PBEsol gives CdZnSeTe in No. 160 (on the lattice of MgZnSeTe) (remark: without LO-TO splitting) a highest Γ-point phonon frequency of 217 cm⁻¹.

LDA gives Ge$_{2}$BiSbS$_{5}$ in No. 160 (remark: without LO-TO splitting) a highest Γ-point phonon frequency of 293 cm⁻¹.

MACE-MPA-0 (machine-learned potential) predicts that TiGeSi$_{2}$O$_{8}$ in No. 71 (remark: without LO-TO splitting) has a highest Γ-point phonon frequency of 864 cm⁻¹.

PET-OMAD-S (machine-learned potential) predicts that TiSi in No. 65 (-1.5% biaxial strain in the (001) plane) (remark: without LO-TO splitting) has a highest Γ-point phonon frequency of 370 cm⁻¹.

PBE+D3(BJ) gives SrSe2 in I4/mmm (remark: without LO-TO splitting) a highest Γ-point phonon frequency of 254 cm⁻¹.

r²SCAN predicts that Al$_{2}$PAs in No. 156 (+2% biaxial strain in the (0001) plane) (remark: without LO-TO splitting) has a highest Γ-point phonon frequency of 462 cm⁻¹.

MACE-MPA-0 (machine-learned potential) gives CoPtCu2 in Cmmm (remark: without LO-TO splitting) a highest Γ-point phonon frequency of 239 cm⁻¹.

PET-OMat-S (machine-learned potential) gives RbHf2PCl6 in P4/mmm (remark: without LO-TO splitting) a highest Γ-point phonon frequency of 313 cm⁻¹.

MACE-MPA-0 (machine-learned potential) gives SnBi$_{2}$S$_{2}$Te$_{2}$ in No. 119 (remark: without LO-TO splitting) a highest Γ-point phonon frequency of 226 cm⁻¹.

PET-OMat-S+D3(BJ) (machine-learned potential) gives LuCuBiI in No. 156 (remark: without LO-TO splitting) a highest Γ-point phonon frequency of 165 cm⁻¹.

In experiments on ZnSe (zinc blende, F-43m), the highest zone-centre phonon is 205 cm⁻¹ (powder, 300 K, Raman scattering). PBEsol gives wurtzite ZnSe in No. 186 (remark: without LO-TO splitting) a highest Γ-point phonon frequency of 218 cm⁻¹.

PBEsol gives CdZnSe$_{2}$ in No. 156 (on the lattice of CdZnS2) (remark: without LO-TO splitting) a highest Γ-point phonon frequency of 274 cm⁻¹.

r²SCAN gives rock-salt HfC in No. 225 (remark: without LO-TO splitting) a highest Γ-point phonon frequency of 420 cm⁻¹.

PET-OMAD-S (machine-learned potential) predicts that Mo$_{3}$InTe$_{3}$ in No. 176 (-1% uniaxial strain along [11-20]) (remark: without LO-TO splitting) has a highest Γ-point phonon frequency of 267 cm⁻¹.

PET-OMat-S (machine-learned potential) predicts that Cr2Si in P-3m1 (remark: without LO-TO splitting) has a highest Γ-point phonon frequency of 366 cm⁻¹.

Experiment gives unstrained Se (trigonal selenium, P3121) a highest zone-centre phonon of 237 cm⁻¹ (single crystal, A1, Raman). r2SCAN+rVV10 gives gray selenium (Se) (-2.25% uniaxial strain along [11-20], other dimensions held) (remark: without LO-TO splitting) a highest Γ-point phonon frequency of 227 cm⁻¹.

PBEsol predicts that Cd$_{2}$SSe in No. 156 (remark: without LO-TO splitting) has a highest Γ-point phonon frequency of 264 cm⁻¹.

r²SCAN gives HfZrTi2N4 in Pmmm (+0.8% biaxial strain in the (010) plane) (remark: without LO-TO splitting) a highest Γ-point phonon frequency of 595 cm⁻¹.

Experimentally, AlAs (F-43m) has a highest zone-centre phonon of 363 cm⁻¹ (zinc blende, Raman). r²SCAN gives zinc-blende AlAs in F-43m (remark: without LO-TO splitting) a highest Γ-point phonon frequency of 358 cm⁻¹.

PET-MAD-S 1.6+D3(BJ) (machine-learned potential) gives Na$_{2}$TaNbS$_{6}$ in No. 225 (remark: without LO-TO splitting) a highest Γ-point phonon frequency of 494 cm⁻¹.

In experiments on MgTiO3 (R-3), the highest zone-centre phonon is 714 cm⁻¹ (powder, 293 K, Raman spectroscopy). rigid-ion Morse (force field) gives MgTiO$_{3}$ in No. 160 (remark: without LO-TO splitting) a highest Γ-point phonon frequency of 788 cm⁻¹.

r²SCAN predicts that CdZn$_{3}$S$_{2}$Se$_{2}$ in No. 160 (+2.4% biaxial strain in the (11-20) plane) (remark: without LO-TO splitting) has a highest Γ-point phonon frequency of 318 cm⁻¹.

PBEsol gives K5AgSe3 in P-62m (remark: without LO-TO splitting) a highest Γ-point phonon frequency of 173 cm⁻¹.

PBEsol gives ZrSnSe$_{4}$ in No. 74 (remark: without LO-TO splitting) a highest Γ-point phonon frequency of 245 cm⁻¹.

MACE-MPA-0 (machine-learned potential) gives Co$_{3}$Bi$_{2}$P$_{2}$ in No. 12 (remark: without LO-TO splitting) a highest Γ-point phonon frequency of 339 cm⁻¹.

PET-MAD-S 1.6 (machine-learned potential) gives NbAl$_{5}$ in No. 182 (remark: without LO-TO splitting) a highest Γ-point phonon frequency of 360 cm⁻¹.

In the lab, In0.8Ga0.2As (alloy, F-43m) shows a highest zone-centre phonon of 250 cm⁻¹ (far-infrared reflectivity). PBEsol predicts that In$_{4}$GaAs$_{5}$ in No. 160 (remark: without LO-TO splitting) has a highest Γ-point phonon frequency of 246 cm⁻¹.

r²SCAN gives In$_{2}$O in No. 224 (remark: without LO-TO splitting) a highest Γ-point phonon frequency of 324 cm⁻¹.

r²SCAN predicts that NaCl-type YSb (on the lattice of YBi) (remark: without LO-TO splitting) has a highest Γ-point phonon frequency of 142 cm⁻¹.

GFN1-xTB (tight binding) predicts that CoNiSi$_{2}$ in No. 123 (-2.4% biaxial strain in the (100) plane) (remark: without LO-TO splitting) has a highest Γ-point phonon frequency of 338 cm⁻¹.

When Si0.5Ge0.5 (diamond-type random alloy, Fd-3m) is measured, the highest zone-centre phonon is 490 cm⁻¹ (film, 300 K, Raman scattering). PBE predicts that SiGe in R3m (+2.4% biaxial strain in the (0001) plane, other dimensions held) (remark: without LO-TO splitting) has a highest Γ-point phonon frequency of 422 cm⁻¹.

RPBE+D3 gives AlBP$_{2}$ in No. 115 (remark: without LO-TO splitting) a highest Γ-point phonon frequency of 665 cm⁻¹.